## ordered Hg0.5Zn0.5S (space group R3m, no. 160)
Stillinger-Weber (force field) results
volume: 22 Å³ per atom

## Si3GeN4O2 (space group P1)
MACE-MPA-0 (machine-learned potential) results
volume: 13 Å³ per atom

## CrZnTe2 (space group R-3m, no. 166)
PBEsol results
remark: not the ground state
volume: 22 Å³ per atom

## PtS (space group P42/mmc, no. 131)
PET-OMat-S (machine-learned potential) results
volume: 19 Å³ per atom
expt.: volume 18.36 Å³/atom (diffraction)

## In4AlPAs4 (space group Imm2, no. 44)
r²SCAN results
volume: 27 Å³ per atom

## PbSn2SSe2 (space group P-3m1, no. 164)
PET-OMat-S (machine-learned potential) results
volume: 28 Å³ per atom

## CoNiSi4 (space group R-3m, no. 166)
LDA results
volume: 12 Å³ per atom

## Mg2ZnO3 (space group P21/m, no. 11)
PBEsol results
volume: 9 Å³ per atom

## AgAl4 (space group C2/m, no. 12)
PBEsol results
volume: 16 Å³ per atom

## zinc-blende GaAs (space group F-43m)
LDA results
volume: 22 Å³ per atom
expt.: volume 22.59 Å³/atom (diffraction)

## Ga2AlAs3 (space group I-4m2, no. 119)
LDA results
volume: 22 Å³ per atom

## TiMoS4 (space group P-1, no. 2)
r2SCAN+rVV10 results
volume: 18 Å³ per atom